First-principles data

At the MACE-MPA-0 (machine-learned potential) level, FeCrCN [P3m1] ((0001) plane strained biaxially by -2.4%) (remark: doubtful) shows a volume of 8.9 Å3/atom.

According to GGA-PBEsol, hafnium zirconium titanium nitride (Hf3Zr2TiN6) [C2/m] (+2.4% uniaxial strain parallel to [001]) has a volume of 11.3 Å3/atom.

According to GGA-PBEsol, ordered In0.5Al0.25Ga0.25N [P3m1] (-1.6% uniaxial strain parallel to [11-20]) has a volume of 13.0 Å3/atom.

According to LAK, ordered In0.25Ga0.5Al0.25Sb [R3m] ((11-20) plane strained biaxially by +2%) has a volume of 33.4 Å3/atom.

At the GGA-PBE level, YScN2 [C2/m] shows a volume of 13.2 Å3/atom.

Measurements on S (Fddd) find a volume of 25.52 Å³/atom (diffraction). According to revPBE+D3, S [P3121] has a volume of 26.1 Å3/atom.

According to r2SCAN meta-GGA, VRuCN [P3m1] has a volume of 9.3 Å3/atom.

According to GGA-PBE, intermetallic Ni3AgCu2Sn2 [Pmm2] ((001) plane strained biaxially by +3.6%) has a volume of 14.9 Å3/atom.

As measured, unstrained Sr3Fe2O5Br2 (I4/mmm) has a volume of 16.56 Å³/atom (diffraction). At the PBE+D3(BJ) level, Sr3Fe2O5Br2 [I4/mmm] (+1.5% uniaxial strain along [001]) shows a volume of 16.6 Å3/atom.

As measured, unstrained Mo5B2Si (I4/mcm) has a volume of 12.47 Å³/atom (diffraction). At the GGA-PBEsol level, Mo5B2Si T2 phase ((001) plane strained biaxially by +2.4%) shows a volume of 12.7 Å3/atom.

According to GGA-PBEsol, lead tantalum oxide (PbTa2O6) [Pnma] (+1.6% uniaxial strain parallel to [001]) has a volume of 13.4 Å3/atom.

According to r2SCAN meta-GGA, scandium tantalum oxide (ScTaO4) [Pnc2] (-1.6% uniaxial strain parallel to [001]) has a volume of 11.6 Å3/atom.

According to GGA-PBEsol, lead cadmium selenide (PbCdSe2) [P3m1] has a volume of 32.8 Å3/atom.

At the DFT-LDA level, Zn2PBr [P3m1] shows a volume of 22.3 Å3/atom.

At the GGA-PBEsol level, cesium palladium iodide (Cs2PdI6) [Fm-3m] shows a volume of 38.7 Å3/atom.

According to GGA-PBE, FeB-type TiSi has a volume of 14.9 Å3/atom.

At the DFT-LDA level, scandium gallium oxide (Sc3GaO6) [R32] (R32-ordered, unlike-pair fraction 38%) shows a volume of 10.8 Å3/atom.

At the GGA-PBE level, ordered Ta0.25Nb0.75As0.5P0.5 [Cm] (+0.8% uniaxial strain parallel to [100]) shows a volume of 16.9 Å3/atom.

In the lab, Li7SbO6 (R3) shows a volume of 9.05 Å³/atom (diffraction). According to GGA-PBEsol, Li7SbO6 [R3] has a volume of 9.3 Å3/atom.

At the PBE+D3 level, CdI2-type MgBr2 [P-3m1] ((0001) plane strained biaxially by +1%) shows a volume of 27.4 Å3/atom.

At the DFT-LDA level, intermetallic CoCu2Al6 [I4/mmm] (under 3 GPa pressure) shows a volume of 14.6 Å3/atom.

According to GGA-PBE, intermetallic Ti3MoCo2 [Fmm2] (+3% uniaxial strain parallel to [100]) has a volume of 14.6 Å3/atom.

At the r2SCAN meta-GGA level, intermetallic Nb2Ru4CuAl3 [Amm2] ((010) plane strained biaxially by +0.8%) shows a volume of 14.4 Å3/atom.

According to PET-OMat-S+D3(BJ) (machine-learned potential), titanium nickel aluminum phosphide (Ti2Ni2AlP) [R3m] has a volume of 14.1 Å3/atom.